First-principles data

Compound  Symmetry  System  Functional  Remark  Result  experiment
AgGaO2  P3m1  -  HSE06  -  computed smallest direct gap 2.799 eV; hole effective mass mh* harmonically averaged over directions 2.382 m_e  AgGaO2 (Pna21): band gap = 2.2 eV (powder)
Pt3SnSb2  Cmcm  -  r2SCAN  -  average DOS within approximately ±0.4 eV of the Fermi level 0.418 states/eV per atom  -
TiFe2In  P4/mmm  -  r2SCAN  doubtful  cell volume per atom 15.4 Å3/atom  -
HfPdCu  I4mm  biaxially strained by -1% in the (110) plane  HSE06  -  computed electronic band gap 0.00 eV  -
C18H10Cl2N2O4  P2_1/c  under 1.5 GPa pressure  r2SCAN+D3(BJ)  without LO-TO splitting  highest optical phonon frequency at Γ 3258 1/cm  -
LuInC3N6  R3  -  MACE-MPA-0 (machine-learned potential)  -  C44 25.00 GPa; ν_VRH 0.358; longitudinal sound speed in the polycrystalline material 5.616 km s⁻¹; shear sound speed (polycrystalline) 2.640 km s⁻¹; Debye temperature from elastic constants 359.5 K  -
thallium lead trichloride (TlPbCl3)  Pnma  using the TlPbBr3 cell parameters  r2SCAN0  doubtful: a control may not isolate what it is meant to, or may not be quite as described  computed smallest direct gap 5.068 eV  -
Mg5Ag3  Cmmm  -  LDA  doubtful: it includes the strain energy of another functional's geometry  E_form -0.19 eV/atom  -
Hf3ZrO2Te2  P3m1  -  HSE06  -  E_form -1.28 eV/atom  -
MgHf2Ni9  P4/mmm  +2.4% biaxial strain in the (001) plane  PBEsol+DMFT  -  maximum long-time d-shell magnetic moment in the paramagnetic phase 0.331 μ_B; maximum short-time (τ = 0) d-shell moment 1.016 μ_B; quasiparticle mass renormalization 1.678  -
GaBiC  R-3m  -  SevenNet-0 (machine-learned potential)  doubtful: it includes the strain energy of another functional's geometry  E_form 0.73 eV/atom  -
magnesium telluride (MgTe)  P4_2/mnm  uniaxially strained by +1% along [100]  HSE06  doubtful: the k-points may have missed a band edge, or a crossing of bands  computed electronic band gap 3.29 eV  unstrained MgTe (zincblende, F-43m): band gap = 3.4 eV (direct, low temperature)
FePdF6  R-3  -  SevenNet-l3i5 (machine-learned potential)  -  bulk modulus K 18 GPa  -
Ga3PAs2  P-3m1  using the In3PAs2 cell parameters  vdW-DF  -  average DOS within approximately ±0.2 eV of the Fermi level 0.762 states/eV per atom  -
NpOSe  P4/nmm  +2.4% uniaxial strain along [100]  TASK  doubtful  average DOS within approximately ±0.2 eV of the Fermi level 0.857 states/eV per atom; DOS spin polarization near EF 98.50 %  -
Ba2CoNiN2  Pmmm  -  r2SCAN  -  average DOS within approximately ±0.4 eV of the Fermi level 0.434 states/eV per atom; largest local magnetic moment (spin contribution) 1.441 μ_B  -
Zr2TiS4Se2  P3m1  +1% uniaxial strain along [11-20]  HSE06+D3  -  average transverse strain -0.127 %  -
GaAlS2  I4/mcm  -  HSE06  -  computed electronic band gap 0.72 eV  -
mercury(II) sulfide (HgS)  P3_121  -  r2SCAN+D3(BJ)  -  density 9.177 g/cm^3; mean NN distance 2.659 Å; a 3.897 Å; c-axis length 9.600 Å; shortest Hg nearest-neighbor distance 2.659 Å  density = 8.176 g/cm³ (cinnabar, synthetic), a = 4.149, c = 9.495 Å (α, cinnabar)
C5FeO5  C2/c  under 6 GPa pressure  r2SCAN+D3(BJ)  -  a 10.72 Å; lattice parameter b 6.169 Å; c-axis length 8.400 Å; density 2.484 g/cm^3; mean NN distance 1.196 Å; minimum first-shell distance around O 1.137 Å  C5FeO5 (C2/c): a = 11.71, b = 6.8, c = 9.28 Å (X-ray diffraction, on the paper's own axes)
BaPdO3  P6_3/mmc  -  PBEsol+U  -  electron effective mass m* 0.98 m_e  -
LuCuP2Se6  P-31c  -  B3LYP  -  computed smallest direct gap 2.453 eV  -
Hg3BiI3  Pm  uniaxially strained by -3% along [010]  PET-MAD-S 1.6 (machine-learned potential)  -  cell volume per atom 39.2 Å3/atom  -
Ga2Al4Sb3As3  Cm  -  HSE06  doubtful: it includes the strain energy of another functional's geometry  E_form -0.38 eV/atom  -
Ir2Rh4Al3Cd3  Pmmm  -  TASK  -  average DOS within approximately ±0.4 eV of the Fermi level 0.323 states/eV per atom  -
Hf3TiCr2Si4  Amm2  uniaxially strained by +2% along [100]  r2SCAN+SOC  -  average DOS within approximately ±0.2 eV of the Fermi level 0.488 states/eV per atom  -
KNiCl3  Pm-3m  -  HSE06  not the ground state; doubtful  average DOS within approximately ±0.2 eV of the Fermi level 0.265 states/eV per atom  -
In5CN4  I4/m  +0.75% biaxial strain in the (110) plane  GAM  -  average DOS within approximately ±0.2 eV of the Fermi level 0.515 states/eV per atom  -
TiNi3Ge2  P6_3/mmc  uniaxially strained by -0.8% along [0001]  PBEsol  -  average DOS within approximately ±0.4 eV of the Fermi level 0.698 states/eV per atom; strain energy 0.614 meV per atom; uniaxial stress (+ tensile, − compressive) -1.824 GPa  -
Fe2SbO  I4_1/amd  using the Fe2BiO cell parameters  PBEsol  -  mean NN distance 2.145 Å; mean distance between the antimony site and the 20 closest atoms 3.353 Å  -
TlZnCdBO3Cl2  R3  under 0.5 GPa pressure  HSE06  -  a 5.103 Å; c-axis length 27.61 Å; density 4.096 g/cm^3; mean NN distance 1.955 Å; mean distance between the thallium site and the 6 closest atoms 3.266 Å  -
Pb5S2Se2Te  R3m  -  HSE06  -  computed smallest direct gap 0.888 eV  -